Computed values

With r2SCAN, we obtain for B2 MgPd an atomic volume of 15.8 Å3/atom. In experiments on it, the volume is 15.78 Å³/atom (diffraction). With MACE-MPA-0 (machine-learned potential), we obtain for Mg$_{4}$TeSe$_{3}$ [No. 215] an E$_{form}$ of -1.16 eV atom⁻¹. Calculations on BaNCTeCl [No. 11] ((100)-plane biaxial strain: -2.4%) with HSE06@PBE yield a theoretical direct band gap of 3.332 eV. With PBEsol, we obtain for SiGe [No. 186] ((0001)-plane biaxial strain: -1.5%) a strain component in the direction normal to (0001) of 0.589 %. With vdW-DF-cx, we obtain for a two-dimensional (2D) nanosheet of GaTe (remark: doubtful) a directionally averaged hole effective mass (harmonic mean) of 1.932 m_0. Calculations on Lu$_{2}$CuGa$_{8}$ [No. 123] with BLYP (remark: without LO-TO splitting) yield an ω$_{max}$(Γ) of 201 cm^-1. Calculations on bcc Sb with r2SCAN+D3(BJ) yield a bulk modulus B of 69 GPa. When Sb (trigonal, R-3m) is measured, the bulk modulus is 40.4 GPa (single crystal, 295 K, Reuss value from single-crystal elastic constants). With PBEsol, we obtain for TiNbNO$_{3}$ [No. 4] (remark: doubtful) a directionally averaged hole effective mass (harmonic mean) of 1.138 m_0. Calculations on BaCa$_{2}$F$_{6}$ [No. 164] (33% unlike-species pairs, P3m1 ordering) with PBE (remark: doubtful: it includes the strain energy of another functional's geometry) yield an E − E(P$\bar{3}$m1 order, 33% unlike pairs) of 0.359 meV atom⁻¹. Calculations on Li8VO6 [R-3] (+2.25% biaxial strain in the (0001) plane) with r2SCAN yield a largest single-site spin moment (m$_{max}$) of 1.004 μB. With HSE06@PBE, we obtain for a sheet of In3GaTe4 an ionization potential (IP) of 5.76 eV. With LDA, we obtain for Mo$_{2}$RuCu [No. 99] a DOS within ~0.2 eV of E$_{F}$ of 1.018 states/eV per atom and an average v$_{F}$ of 2.594 10⁵ m/s. With PBEsol, we obtain for Nb3Mo3C4 [P4mm] (-0.8% biaxial strain in the (001) plane) an atomic volume of 11.9 Å3/atom. Calculations on Y$_{2}$CoZn$_{4}$Pb$_{4}$ [No. 25] with PET-OMat-S (machine-learned potential) yield an atomic volume of 22.4 Å3/atom. With PBE, we obtain for matlockite (PbFCl) [No. 129] ((001)-plane biaxial strain: -3%) an electron band mass of 0.48 m_0. Calculations on GeSi$_{3}$ [No. 10] (under uniaxial strain of +1% in the [100] direction, other dimensions fixed) with GLLB-SC (remark: doubtful) yield an electron band mass of 0.25 m_0. With PBEsol, we obtain for Mn$_{2}$GeB [No. 31] a ρ of 7.446 g cm⁻³, an avg. NN distance r$_{NN}$ of 2.121 angstrom, a lattice parameter along the a axis of 2.921 angstrom, a unit-cell parameter b of 6.284 angstrom, a unit-cell edge length c of 4.698 angstrom and an average distance from the Ge site to its 9 nearest neighbors of 2.439 angstrom. Calculations on CdS [No. 186] (same cell size and shape as CdSe) with PBE (remark: without LO-TO splitting) yield an ω$_{max}$(Γ) of 232 cm^-1. In experiments on CdS (F-43m), the highest zone-centre phonon is 246 cm⁻¹ (film, 4.1 nm, 100 K, in situ resonant Raman). Calculations on a sheet of SnPbSeTe with rev-vdW-DF2 (remark: doubtful) yield an ionization potential (IP) of 3.93 eV. Calculations on InAlN$_{2}$ [No. 122] with PBEsol yield an E$_{form}$ of -0.71 eV atom⁻¹. Calculations on 4H-SnS$_{2}$ with PBE yield a theoretical band-gap energy of 0.97 eV. Experimentally, it has a band gap of 2.22 eV (4-layer polytype, optical absorption). With PET-MAD-S 1.6+D3(BJ) (machine-learned potential), we obtain for WMoS$_{2}$Se$_{2}$ [No. 187] (under uniaxial strain of -0.75% in the [1$\bar{1}$00] direction) an atomic volume of 19.1 Å3/atom. With GW (G₀W₀@PBE), we obtain for 2H-CuInO$_{2}$ [No. 194] a theoretical direct band gap of 1.630 eV. With PBEsol, we obtain for Li$_{2}$CuBi [No. 225] a DOS within ~0.2 eV of E$_{F}$ of 0.324 states/eV per atom and an average v$_{F}$ of 7.619 10⁵ m/s.